DFT results

vacancy-ordered double perovskite TiK₂Cl₆, -1.6% uniaxial strain along [110] / PET-OMAD-S (machine-learned potential) / volume: 25.4 Å³/atom [experiment: unstrained TiK2Cl6 (Fm-3m): volume 26.08 Å³/atom (diffraction)]
HfSSe [P-3m1] / PBE+D3(BJ) / volume: 22.8 Å³/atom
Ag₃AsSe₃ [R3c], at 1.5 GPa / PET-MAD-S 1.6 (machine-learned potential) / volume: 22.7 Å³/atom [experiment: Ag3AsSe3 (R3c) at ambient pressure: volume 23.06 Å³/atom (diffraction)]
terbium lanthanum manganese germanide TbLa₂Mn₃Ge₇ [Amm2] / PBE / volume: 20.0 Å³/atom
hexagonal Cr₂N, -0.75% biaxial strain in the (0001) plane / PBEsol / volume: 9.3 Å³/atom [experiment: unstrained Cr2N (P-31m): volume 9.97 Å³/atom (diffraction)]
GeSi2O6 [C222], at 4 GPa / rigid-ion Morse (force field) / volume: 14.5 Å³/atom
indium aluminum phosphide InAl₅P₆ [Cm], -3% uniaxial strain along [010] / PBE / volume: 21.3 Å³/atom
hafnium molybdenum selenide HfMoSe₄ [P2/m] / PBE+D3(BJ) / volume: 21.2 Å³/atom
Ge₂SiC [Cm] / PET-OMAD-S (machine-learned potential) / volume: 17.3 Å³/atom
Hg₂Cd₄SeTe₅ [P3m1], +2.4% biaxial strain in the (0001) plane / PBEsol / volume: 34.2 Å³/atom
sodium gold telluride NaAuTe [P6₃/mmc], -1% uniaxial strain along [0001] / vdW-DF / volume: 28.0 Å³/atom [experiment: unstrained NaAuTe (P63/mmc): volume 25.54 Å³/atom (diffraction)]
Nb2TiRe [P2/m], +2.4% biaxial strain in the (001) plane / r²SCAN+D3(BJ) / volume: 16.8 Å³/atom
Mg3Zn5O8 [Pm], +1% uniaxial strain along [001] / r²SCAN / volume: 11.9 Å³/atom
PbZn₂Cd₂GeO₈ [Pmm2] / PBE / volume: 13.1 Å³/atom
ruthenium vanadium niobium oxide RuV₂NbO₈ [Cmmm] / PBEsol / volume: 10.2 Å³/atom
NiAs-type BaO [P63/mmc], -0.5% biaxial strain in the (0001) plane / PBE+SOC / volume: 20.8 Å³/atom
wurtzite GaP / PET-MAD-S 1.6 (machine-learned potential) / volume: 20.2 Å³/atom [experiment: GaP (F-43m): volume 20.24 Å³/atom (diffraction)]
NaPt3C [P6/mmm] / PBE / volume: 15.0 Å³/atom
lanthanum lutetium aluminum oxide LaLuAl₂O₆ [P-3m1] / PBEsol / volume: 12.4 Å³/atom
copper indium bromide CuInBr₄ [P2/m] / PET-OMAD-S+D3(BJ) (machine-learned potential) / volume: 24.3 Å³/atom
GaInPSb [P3m1], at 1.5 GPa / PBEsol / volume: 26.3 Å³/atom
Ga₄PAs₂Sb [R3m] / PBEsol / volume: 23.5 Å³/atom
gallium aluminum nitride GaAl₂N₃ [P3m1], P3m1 order with 33% unlike pairs / MACE-MPA-0+D3(BJ) (machine-learned potential) / volume: 10.8 Å³/atom
Bi3Cu3Sn2 [Pmm2] / PBEsol / volume: 22.7 Å³/atom